Computed values

1. beryllium sulfate (BeSO4) (space group #216): r2SCAN computed band gap 6.76 eV
2. SnGeSb4Se8, atomically thin sheet: HSE06 (remark: doubtful: the step to a band edge, which was taken from another method's bands, may not hold here) ionization potential (IP) 5.73 eV
3. BaMnSb2 (space group I4/mmm), +3% biaxial strain in the (001) plane: PBEsol maximum spin magnetic moment on a single atom 3.681 Bohr magnetons, strain energy per atom 12.33 meV atom⁻¹, half-trace of the in-plane stress tensor (compression negative) 2.229 GPa [measured: BaMnSb2 (I4/mmm): ordered moment = 3.95 μB (for Mn, at 4 K, by neutron diffraction, on a single crystal)]
4. Ca3Ce3CdPb intermetallic (space group #166): PBEsol calculated density 6.215 g/cm3, average distance from each atom to its closest neighbor 3.367 angstrom, unit-cell edge length a 6.734 angstrom, unit cell dimension c 17.56 angstrom, ⟨d⟩ from the Ce site to its 12 NNs 3.440 angstrom
5. Li2NiZrO4 (space group C2/m): rigid-ion Morse (force field) lowest Γ-point phonon frequency excluding acoustic modes (imaginary reported as negative) 111.1 1/cm
6. Hf2ZrTiO8 (hafnium zirconium titanium oxide) (space group #21): GW (G0W0@PBEsol) computed band gap 4.91 eV
7. WPtSe4 (space group P2/m): PBE (remark: doubtful: it includes the strain energy of another functional's geometry) formation enthalpy -0.20 eV/atom
8. InBP2 (space group #115), +1.5% isotropic strain within the (001) plane: r2SCAN unit-cell edge length a 3.647 angstrom, unit cell dimension c 10.94 angstrom, calculated density 4.280 g/cm3, average distance from each atom to its closest neighbor 2.239 angstrom, min. In–1NN distance 2.465 angstrom, distance from In to its farthest first-shell neighbor 2.495 angstrom
9. Ti5Cr2N7 (titanium chromium nitride) (space group #12), C2/m chemical order, 38% hetero-pairs: PBEsol electronic density of states near the Fermi level (within about 0.4 eV) 0.437 states/eV per atom, electron spin polarization in an energy window around EF -9.14 %, maximum spin magnetic moment on a single atom 1.741 Bohr magnetons
10. Ti2TaVC4 (titanium tantalum vanadium carbide) (space group #12), -1.5% isotropic strain within the (001) plane: PBEsol cell volume per atom 9.7 Å3/atom
11. Ge3Sn2SiN8 (space group #6): HSE06@PBE computed band gap 2.82 eV
12. BeCdSi2P4 (space group #82): PBEsol hole effective mass (harmonic mean over directions) 0.300 m_e
13. InBNAs (space group P3m1): r2SCAN cell volume per atom 15.0 Å3/atom
14. MgZn6O7 (space group Cm), +1.5% biaxial strain in the (001) plane: rigid-ion Morse (force field) strain energy per atom 1.863 meV atom⁻¹, half-trace of the in-plane stress tensor (compression negative) 1.653 GPa
15. CoSn intermetallic (space group #194): PBEsol magnetic moment per atom 0.40 μB/atom
16. BiIn3O6 (bismuth indium oxide) (space group #146): PBEsol electron effective mass 0.79 m_e